Calculated properties

## CoIr [I4$_{1}$/amd, #141], (001) surface, 5.6 Å thick
HISS results
calculated electronic band gap: 0.00 eV

## CoFe$_{4}$Si [P4/mmm, #123], (110) surface, 7.9 Å thick
DFT-HSE06 results
calculated electronic band gap: 0.00 eV

## RhScLaSi$_{2}$ [I$\bar{4}$m2, #119], (100) surface, 4.2 Å thick
vdW-DF results
calculated electronic band gap: 0.00 eV

## In$_{2}$SbSe [P4/mmm, #123], (110) surface, 5.9 Å thick
DFT-HSE06 results
calculated electronic band gap: 0.00 eV

## ordered PbSnSe$_{0.5}$Te$_{1.5}$ [C2/m, #12], (100) surface, 21.8 Å thick
optB86b-vdW results
calculated electronic band gap: 0.30 eV

## ordered Sr$_{0.5}$Ca$_{0.5}$I$_{2}$ [P2/m, #10], freestanding sheet, 2-layer
rev-vdW-DF2 results
calculated electronic band gap: 3.82 eV

## MoTa$_{4}$ [R$\bar{3}$m, #166], (0001) surface, 14.1 Å thick
TM results
calculated electronic band gap: 0.00 eV

## Ru$_{2}$Y$_{2}$Tb$_{3}$O$_{12}$ [C2/m, #12]
PBEsol+DMFT results
remark: 4f levels left out
calculated electronic band gap: 0.00 eV

## ordered Ta$_{0.8}$Nb$_{0.2}$C [I4/m, #87], (001) surface, 8.9 Å thick
HSE12s results
calculated electronic band gap: 0.00 eV

## GaCdSbTe [R3m, #160]
HSE12s results
calculated electronic band gap: 0.65 eV

## CuNi$_{2}$Co [R$\bar{3}$m, #166], (11$\bar{2}$0) surface, 4.9 Å thick
DFT-HSE06 results
calculated electronic band gap: 0.00 eV

## BeHg3S4 [P-43m]
DFT-HSE06 results
calculated electronic band gap: 1.38 eV

## NiTa$_{3}$ [Pm$\bar{3}$n, #223]
HSE12s results
calculated electronic band gap: 0.00 eV

## RuB, (11-20) film, about 7 Å thick, with Os for the outermost Ru
DFT-HSE06 results
calculated electronic band gap: 0.00 eV

## EuHgPb [P63mc], (10-10) surface, 4.3 Å film
HSEsol results
calculated electronic band gap: 0.00 eV

## ordered Cs$_{0.25}$K$_{0.75}$ScTe$_{2}$ [Imm2, #44]
DFT-HSE06 results
calculated electronic band gap: 1.63 eV

## HgCd$_{2}$S$_{3}$ [Cmc2$_{1}$, #36], (010) surface, 3.6 Å thick
DFT-HSE06 results
calculated electronic band gap: 2.58 eV

## SnK$_{2}$Br$_{4}$ [C2/m, #12], (100) surface, 12.4 Å thick
DFT-HSE06 results
calculated electronic band gap: 3.57 eV

## NbTaGe [Pnma, #62], (001) surface, 12.7 Å thick
DFT-HSE06 results
calculated electronic band gap: 0.00 eV

## VCsO$_{3}$ [Pbcm, #57]
DFT-HSE06 results
calculated electronic band gap: 4.61 eV
experiment: band gap = 3.1 eV (powder, 295 K, diffuse reflectance)

## MoAl2 [Cmcm], (001) surface, 7.3 Å film
HISS results
calculated electronic band gap: 0.00 eV
experiment: bulk MoAl2 (phase not stated): band gap = 0 eV (metallic, no gap)

## Al$_{3}$Ga$_{2}$PdLi$_{3}$ [P$\bar{6}$2m, #189]
r2SCAN+rVV10 results
calculated electronic band gap: 0.00 eV

## TiIr3 [P63/mmc], (10-10) surface, 9.5 Å film
HISS results
calculated electronic band gap: 0.00 eV

## Pd$_{4}$Sc$_{2}$LaMg [R$\bar{3}$m, #166]
DFT-HSE06 results
calculated electronic band gap: 0.00 eV

## Zn$_{8}$Pd [I4/mmm, #139]
DFT-HSE06 results
calculated electronic band gap: 0.00 eV

## AuHf [P4/nmm]
DFT-r2SCAN results
calculated electronic band gap: 0.00 eV

## ordered W$_{0.2}$Mo$_{0.8}$S$_{0.8}$Se$_{1.2}$ [Cm, #8]
r2SCAN+D3(BJ) results
calculated electronic band gap: 1.02 eV

## AlFe$_{2}$W [P4/mmm, #123]
HSEsol results
calculated electronic band gap: 0.00 eV

## TeSe2 [R-3m], sheet, 2 layers
TPSS results
calculated electronic band gap: 0.38 eV

## TiNb2Mo3 [Amm2], (010) surface, 6.8 Å film
DFT-PBEsol results
calculated electronic band gap: 0.00 eV

## HfNb2Sb [Cmcm], (001) surface, 3.6 Å film
DFT-HSE06 results
calculated electronic band gap: 0.00 eV

## Sn$_{2}$Zn$_{2}$LaMg$_{2}$ [R$\bar{3}$m, #166], (11$\bar{2}$0) surface, 7.0 Å thick
DFT-PBEsol results
calculated electronic band gap: 0.00 eV